ordered InP0.25As0.25Sb0.5 (Pmm2), +1% biaxial strain in the (001) plane
functional: r²SCAN
remark: without LO-TO splitting
highest zone-center phonon: 278 cm-1

antimony sulfochloride (C2/m)
functional: HSE06+D3(BJ)
computed band gap: 1.88 eV

TiGeN2O (Cc)
functional: HSE
remark: without LO-TO splitting
highest zone-center phonon: 915 cm-1

SnHgZn3S3Te2 (Cm)
functional: MACE-MPA-0+D3(BJ) (machine-learned potential)
formation energy: -0.42 eV/atom

Sc4Bi2AsTe (Cmmm)
functional: SG4
density of states within about 0.2 eV of the Fermi level: 0.388 states/eV per atom

ordered Ba0.5Ca0.5AuAg (P-3m1), at 4 GPa
functional: r²SCAN
remark: without LO-TO splitting
highest zone-center phonon: 193 cm-1

Hf2GeC (P4/mmm)
functional: RPA@r²SCAN
remark: doubtful: the cell and its end members may not have kept one structure
energy of mixing from HfC and HfGe in the Fm-3m structure: 455.7 meV/atom

MoNi4 (I4/m)
functional: GGA-PBEsol
volume: 11.2 Å³/atom
measured: volume 11.66 Å³/atom (diffraction)

Pd2Cl5F3 (Cm), -1.2% biaxial strain in the (001) plane
functional: GGA-PBEsol
lowest optical phonon at the zone centre (negative if imaginary): 54.40 cm⁻¹

ditantalum pentoxide (Cmmm), +1.5% shear strain between [001] and [100]
functional: GGA-PBEsol
computed band gap: 2.10 eV
measured: unstrained Ta2O5 (phase not stated): band gap 4.2 eV (300 K)

dialuminum trisulfide (Imm2)
functional: HSE
computed band gap: 3.05 eV
measured: Al2S3 (P61): band gap 4.1 eV

GaP (Pa-3)
functional: r²SCAN
lowest optical phonon at the zone centre (negative if imaginary): 95.06 cm⁻¹
mean lattice thermal conductivity at 300 K: 30.60 W/(m K)
mean lattice thermal conductivity at 300 K with a single isotope of each element: 31.50 W/(m K)
measured: GaP (F-43m): thermal conductivity 77 W/(m K) (300 K, handbook value)

ordered Sn0.5Si0.5Se2 (I-4)
functional: GGA-PBEsol
volume: 28.1 Å³/atom

MAX-phase niobium gallium carbide, -0.75% biaxial strain in the (0001) plane
functional: MACE-MPA-0 (machine-learned potential)
remark: without LO-TO splitting
highest zone-center phonon: 519 cm-1

Zr3Ru2NiGa3 (P-62m)
functional: GGA-PBEsol
remark: without LO-TO splitting
highest zone-center phonon: 235 cm-1

GaB2NAs2 (P3m1)
functional: RPA@r²SCAN
formation energy: -0.28 eV/atom

Zr3C2P (P63/mmc)
functional: GGA-PBEsol
bulk modulus: 200 GPa

Mn4HgSTe4 (R3m)
functional: r²SCAN
remark: not the ground state
largest spin moment on one atom: 4.626 μB

ScZn2Si (P4/mmm)
functional: GGA-PBEsol
elastic constant C13: 51.05 GPa
elastic constant C33: 168.7 GPa
elastic constant C44: 73.38 GPa
Drude plasma energy (mean over directions): 5.809 eV
Drude plasma energy (in the basal plane): 6.181 eV
Drude plasma energy (along c): 4.983 eV

W3S8O (Cmmm)
functional: HSE
bulk modulus: 88 GPa

Li2H4O2BrI (Pmm2), +1% uniaxial strain along [001], other dimensions held
functional: r²SCAN
remark: without LO-TO splitting
highest zone-center phonon: 3609 cm-1

Sn2S3 (C2/m)
functional: rVV10
remark: doubtful: it relaxed to a cell whose proportions differ from the given one's by over 8%
density of states within about 0.2 eV of the Fermi level: 0.337 states/eV per atom

Al4NP2As (R3m)
functional: PET-OMat-S (machine-learned potential)
formation energy: -0.53 eV/atom

Ta2VCo2Mo (C2/m)
functional: r²SCAN
density: 12.30 g/cm³
mean distance to the nearest neighbour: 2.567 Å
lattice constant a: 8.437 Å
lattice constant b: 4.996 Å
lattice constant c: 4.834 Å
β of the conventional cell: 123.9 °

BeAg2IBr3 (Cm)
functional: HSE06+BSE
refractive index at 589 nm with excitons: 2.093

B2 RhIn, +0.8% biaxial strain in the (110) plane
functional: SCAN
volume: 16.4 Å³/atom
measured: unstrained RhIn (Pm-3m): volume 16.32 Å³/atom (diffraction)

ZrRuNiGa (F-43m)
functional: optB88-vdW
computed band gap: 0.00 eV

TiPdGeSi (Pmn21)
functional: HSE
bulk modulus: 135 GPa

TaO (Fm-3m), on the lattice of TaC
functional: GGA-PBEsol
remark: without LO-TO splitting
highest zone-center phonon: 162 cm-1

Hf2CuPdAl2 (C2/m)
functional: r²SCAN
lowest optical phonon at the zone centre (negative if imaginary): 93.49 cm⁻¹

SrMg3S4 (P4/mmm)
functional: GGA-PBEsol
lowest optical phonon at the zone centre (negative if imaginary): 69.45 cm⁻¹
mean electronic relative permittivity: 5.569
long-wavelength refractive index (mean over directions): 2.360
birefringence (extraordinary less ordinary index): -0.029

ZnPb5Se6 (C2/m), on the lattice of CdPb5Se6
functional: DFT-LDA
computed smallest direct gap: 0.887 eV